LaAg2SbO2Se2 [P4mm]
functional: DFT-PBEsol
formation energy per atom: -1.29 eV atom⁻¹

orthorhombic Ru2Ni3Al3Si2 (ruthenium nickel aluminum silicide) [Amm2, orthorhombic], biaxial ε_∥ = +2%, (001) plane
functional: DFT (r2SCAN)
length of lattice vector a: 2.981 Å
cell parameter along the b axis: 4.122 Å
unit cell dimension c: 19.98 Å
D_calc: 6.972 g cm⁻³
⟨d_NN⟩: 2.447 Å
min. Al–1NN distance: 2.484 Å

trigonal ZrPt2Se3Te3 [P31m, trigonal], with the lattice vectors of TiPt2Se3Te3
functional: r2SCAN+D3(BJ)
remark: doubtful: the gap is so narrow that the bands may be crossed or inverted
calculated band-gap energy: 0.11 eV

wurtzite MgTe, uniaxial [11-20] strain of -4.5%
functional: hybrid DFT (HSE06)
calculated band-gap energy: 3.13 eV
observed: unstrained MgTe (β, wurtzite, P63mc): band gap = 3.49 eV (direct)

cubic Cu-Mg compound Cu3Mg [Pm-3m, cubic]
functional: DFT (r2SCAN)
remark: doubtful
mean Fermi velocity ⟨v_F⟩: 10.86 10⁵ m/s

orthorhombic Nb4WCr3N4 (niobium tungsten chromium nitride) [Amm2, orthorhombic], uniaxial [100] strain of +0.5%
functional: HSE12
mean density of states in a window of roughly ±0.4 eV centred on E_F: 0.257 states/eV per atom

monoclinic BaSn2O5 (barium tin oxide) [C2/m, monoclinic]
functional: rigid-ion Morse (force field)
Voigt–Reuss–Hill shear modulus: 54.06 GPa
Hill-averaged Young's modulus: 135.4 GPa
Poisson's ratio ν_H in the Hill approximation: 0.252
v_L (polycrystal): 5.050 km/s
shear sound speed (polycrystalline): 2.906 km/s
θ_D from elastic constants: 391.8 K

GaAl2N3 [Imm2]
functional: LDA+SOC
remark: doubtful
directionally averaged hole effective mass (harmonic mean): 0.588 mₑ

YbOCl [R-3m], -3% uniaxial strain along [11-20]
functional: HSE06+D3
conduction-band effective mass: 1.15 mₑ

tetragonal La2CoIr3B4C2 [P42/nnm, tetragonal]
functional: BEEF-vdW
calculated band-gap energy: 0.00 eV

orthorhombic Nb-W-Ru-Ni compound NbWRuNi5 [Pmm2, orthorhombic]
functional: DFT (r2SCAN)
volume per atom: 12.3 Å³/atom

hexagonal Ni-In compound Ni3In [P63/mmc, hexagonal], under 4 GPa pressure
functional: DFT (r2SCAN)
mean density of states in a window of roughly ±0.2 eV centred on E_F: 0.834 states/eV per atom
spin polarization P close to the Fermi level: -61.82 %
largest single-site spin moment (m_max): 0.317 μB

TaAu6Sb [P4/mmm]
functional: hybrid DFT (HSE06)
remark: without LO-TO splitting
highest Γ-point phonon frequency: 138 cm⁻¹

Cu7Sn [Fm-3m]
functional: SevenNet-0 (machine-learned potential)
formation energy per atom: 0.06 eV atom⁻¹

In2Bi [Fm-3m]
functional: PET-OMat-S (machine-learned potential)
volume per atom: 35.2 Å³/atom

monoclinic LiSeAsS [Cm, monoclinic], biaxial ε_∥ = -1%, (100) plane
functional: hybrid DFT (HSE06)
longest S–neighbour distance in the first coordination sphere: 2.176 Å

SrCa4Mg [P4/mmm]
functional: WC
second-order elastic constant C33: 23.32 GPa
second-order elastic constant C44: 15.21 GPa
Poisson's ratio ν_H in the Hill approximation: 0.361
v_L (polycrystal): 3.959 km/s
shear sound speed (polycrystalline): 1.845 km/s
θ_D from elastic constants: 184.8 K

cubic Ba-Y-Pd compound BaYPd4 [F-43m, cubic]
functional: DFT (LDA)
mean density of states in a window of roughly ±0.2 eV centred on E_F: 0.648 states/eV per atom

monoclinic Hf-Mn-Au compound HfMnAu6 [C2/m, monoclinic]
functional: DFT (r2SCAN)
mean density of states in a window of roughly ±0.2 eV centred on E_F: 0.340 states/eV per atom
spin polarization P close to the Fermi level: -8.86 %
Voigt–Reuss–Hill shear modulus: 38.42 GPa
Hill-averaged Young's modulus: 106.3 GPa
largest single-site spin moment (m_max): 4.448 μB
Poisson's ratio ν_H in the Hill approximation: 0.383

orthorhombic Sc3AsSeS [Imm2, orthorhombic], biaxial ε_∥ = -1%, (001) plane
functional: DFT (r2SCAN)
longest Sc–neighbour distance in the first coordination sphere: 2.791 Å
relative change in the (001) interplanar spacing: 0.693 %

trigonal Ti2C (titanium carbide) [P-3m1, trigonal]
functional: vdW-DF3-opt2
volume per atom: 13.1 Å³/atom

cubic Sc6In2N (scandium indium nitride) [Fm-3m, cubic], +3% biaxial strain in (111), no Poisson relaxation
functional: rSCAN
mean density of states in a window of roughly ±0.2 eV centred on E_F: 1.018 states/eV per atom

MnC4N6 [P42/mnm]
functional: PET-OMat-S+D3(BJ) (machine-learned potential)
remark: not the ground state
frequency of the lowest Γ-point optical mode (negative values denote imaginary frequencies): 12.87 cm⁻¹

trigonal TiMnTe4 (titanium manganese telluride) [P-3m1, trigonal]
functional: r2SCAN+rVV10
length of lattice vector a: 3.841 Å
unit cell dimension c: 12.79 Å
D_calc: 6.229 g cm⁻³
⟨d_NN⟩: 2.737 Å

orthorhombic RbHg2AlTe4 (rubidium mercury aluminum telluride) [I222, orthorhombic]
functional: DFT-PBEsol
shear sound speed (polycrystalline): 1.185 km/s
θ_D from elastic constants: 119.4 K

monoclinic Cu4CrTe3Se [Cm, monoclinic]
functional: DFT (r2SCAN)
mean density of states in a window of roughly ±0.2 eV centred on E_F: 0.425 states/eV per atom
spin polarization P close to the Fermi level: 47.49 %
largest single-site spin moment (m_max): 3.258 μB

dolomite-type CdMgC2O6 [R-3]
functional: r2SCAN+rVV10
calculated minimum direct band gap: 5.250 eV

orthorhombic Nb-Ir-Ru compound NbIr2Ru [Cmcm, orthorhombic]
functional: MACE-MPA-0 (machine-learned potential)
formation energy per atom: -0.48 eV atom⁻¹

Pd2AuCuSn4 [P-3m1]
functional: MACE-MPA-0 (machine-learned potential)
volume per atom: 21.1 Å³/atom

monoclinic AgCuO2 (silver copper oxide) [P21/c, monoclinic]
functional: MACE-MPA-0 (machine-learned potential)
volume per atom: 12.4 Å³/atom
observed: volume = 11.88 Å³/atom (diffraction)

KVCl6 [F-43m]
functional: DFT (r2SCAN)
formation energy per atom: -1.45 eV atom⁻¹

monoclinic Cd2Hg2ZnSe3S2 [Cm, monoclinic], biaxial ε_∥ = +1%, (100) plane
functional: Stillinger-Weber (force field)
strain energy: 1.712 meV per atom
average in-plane stress (σ_xx + σ_yy)/2 (tensile > 0): 1.066 GPa